Simulation summary

B7NAs6 (R3) by GW (G₀W₀@r2SCAN) => computed band gap Eg 2.32 eV
D023 Pd3In, -1% biaxial strain in the (100) plane by DFT-HSE06 => computed band gap Eg 0.00 eV
MgHgS2 (Cm) by DFT (LDA) => computed band gap Eg 0.93 eV
VZrPtS6 (P3m1), on the lattice of HfZrPtS6 by HSE06+D3(BJ) => computed band gap Eg 0.00 eV
BaSe3 (P-421m) by PBE0 => computed band gap Eg 2.53 eV; vs observed: band gap = 1.6 eV (powder, optical absorption edge)
Cs2KAc3Te6 (C2/m) by DFT-r2SCAN => computed band gap Eg 2.25 eV
SrPb2Te3 (P-3m1) by DFT-HSE06 => computed band gap Eg 1.73 eV
Cs2AgCl7 (I4/mmm) by GW (G₀W₀@HSE06) => computed band gap Eg 3.03 eV
A15 Nb3Si (Pm-3n), +1% biaxial strain in the (001) plane by DFT-HSE06 => computed band gap Eg 0.00 eV; vs observed: unstrained Nb3Si (Pm-3n): band gap = 0 eV (a metal, no gap)
TiVGe (P4/nmm), +1.2% shear strain between [001] and [110] by optB88-vdW => computed band gap Eg 0.00 eV
SrCaPI (R3m) by HSE12s => computed band gap Eg 2.34 eV
Ba2PdPtH8 (C2/m) by HSE12+SOC => computed band gap Eg 3.12 eV
perovskite KTaO3, +1.5% biaxial strain in the (110) plane by DD-r2SCANH => computed band gap Eg 3.86 eV; vs observed: unstrained KTaO3 (Pm-3m): band gap = 3.5 eV (powder, diffuse reflectance)
TaBiV2O10 (Amm2) by GW (G₀W₀@r2SCAN) => computed band gap Eg 2.44 eV
In2Ga3As4Sb (R3m), +1% biaxial strain in the (0001) plane by DFT-HSE06 => computed band gap Eg 0.00 eV
Cs4TlBr5 (I4) by HSE12s => computed band gap Eg 4.79 eV
CaAgPO4 (I-4) by DFT-HSE06 => computed band gap Eg 4.09 eV
In2Al2N3P (Pmm2), on the lattice of Ga2Al2N3P by DFT-HSE06 => computed band gap Eg 0.90 eV
Ca2Al2S2Se3 (P-3m1) by HSEsol => computed band gap Eg 2.03 eV
NbV2SiC4 (P3m1) by DFT-HSE06 => computed band gap Eg 0.00 eV
Ag3P (Pmmn) by DFT-HSE06 => computed band gap Eg 0.00 eV
1T-HfSe2 (P-3m1), -0.5% uniaxial strain along [11-20] by rev-vdW-DF2 (remark: doubtful: two programs disagree under rev-vdW-DF2) => computed band gap Eg 0.28 eV; vs observed: unstrained HfSe2 (1T octahedral layered, P-3m1): band gap = 1.13 eV
La2PAs (R-3m) by DFT-HSE06 => computed band gap Eg 0.00 eV
AlNi2 (I4/mmm) by HISS => computed band gap Eg 0.00 eV
delafossite YCuO2 (R-3m), -2% uniaxial strain along [11-20] by DFT-r2SCAN => computed band gap Eg 2.86 eV; vs observed: unstrained YCuO2 (phase not stated): optical gap = 3.5 eV
Fe2CoNiPd4P4 (I-42m), +4.5% shear strain between [100] and [001] by DFT-r2SCAN => computed band gap Eg 0.00 eV
NaAl2S3I (Cm), on the lattice of AgAl2S3I by r2SCAN+D3(BJ)-ATM+SOC => computed band gap Eg 2.70 eV
RbKAuSb (P21/m), on the lattice of RbKAuAs by DFT-PBEsol => computed band gap Eg 0.90 eV
BaCuSeF (P4/nmm) by SG4 => computed band gap Eg 1.34 eV; vs observed: band gap = 3.0 eV (298 K, bulk sample, undoped)
CuNiSb (P4/nmm) by r2SCAN+rVV10 => computed band gap Eg 0.00 eV
Ga3Ge (Fm-3m) by DFT (LDA) => computed band gap Eg 0.00 eV
Sr2AsI (R-3m) by HSEsol => computed band gap Eg 2.12 eV